First-principles data

[HSE06@PBE] 3C-gallium phosphide, +1.6% equibiaxial strain in (001): calculated direct band gap = 2.497 eV [expt.: unstrained GaP (zincblende, F-43m): smallest direct gap 2.78 eV (300 K, at zone centre)]
[PBE0@PBE] SrAlSiH (space group P3m1), -2.25% biaxial strain in the (0001) plane, other dimensions held: calculated direct band gap = 2.526 eV
[GGA-PBE] ScAlN2 (space group P3m1): calculated direct band gap = 3.327 eV
[revPBE] rock-salt SrO (space group Fm-3m), -3% biaxial strain in the (001) plane: calculated direct band gap = 3.262 eV [expt.: unstrained SrO (NaCl type, Fm-3m): smallest direct gap 5.79 eV (single crystal, 2 K, direct gap at X point)]
[HSE] zinc-blende CdS (space group F-43m): calculated direct band gap = 1.905 eV [expt.: band gap 2.48 eV (cubic)]
[GW (G₀W₀@PBE)] ZnSiN2 (zinc silicon nitride) (space group P3m1), at 1.5 GPa: calculated direct band gap = 2.028 eV
[RPBE] ScGaN2 (scandium gallium nitride) (space group R-3m), -0.5% equibiaxial strain in (0001): calculated direct band gap = 2.565 eV
[HSE06@PBE] LiBC (lithium borocarbide) (space group P63/mmc), +0.5% strain applied along the [1-100] axis: calculated direct band gap = 1.946 eV
[GGA-PBEsol] CdZnSe2 (space group R3m), on the lattice of MgZnSe2: calculated direct band gap = 0.721 eV [expt.: unstrained CdZnSe2 (alloy, F-43m): band gap 2.1 eV (experimental value quoted from Adachi's 2009 compilation)]
[HSE06@PBE] B1 barium sulfide, at 1 GPa: calculated direct band gap = 3.094 eV [expt.: BaS (NaCl structure, Fm-3m) at ambient pressure: smallest direct gap 3.94 eV (2 K, at X)]
[GFN1-xTB (tight binding)] wurtzite SiGe (space group P63mc): calculated direct band gap = 1.050 eV
[GGA-PBEsol] rock-salt magnesium sulfide (space group Fm-3m), +3% [110] uniaxial strain, lateral dimensions fixed: calculated direct band gap = 3.303 eV
[r²SCAN] rock-salt barium telluride (space group Fm-3m), -1% equibiaxial strain in (001): calculated direct band gap = 2.306 eV
[GGA-PBEsol] Bi2O2Se (bismuth oxyselenide) (space group I4/mmm), under biaxial strain of +2.25% in the (001) plane, other dimensions fixed: calculated direct band gap = 1.113 eV
[HSE06@PBE] SrSe (strontium selenide) (space group Fm-3m), keeping the SrS lattice: calculated direct band gap = 3.458 eV [expt.: unstrained SrSe (Fm-3m): smallest direct gap 4.47 eV (single crystal, optical spectra)]
[HSE06@PBE] NaInSe2 (sodium indium selenide) (space group R-3m), at 1 GPa: calculated direct band gap = 2.103 eV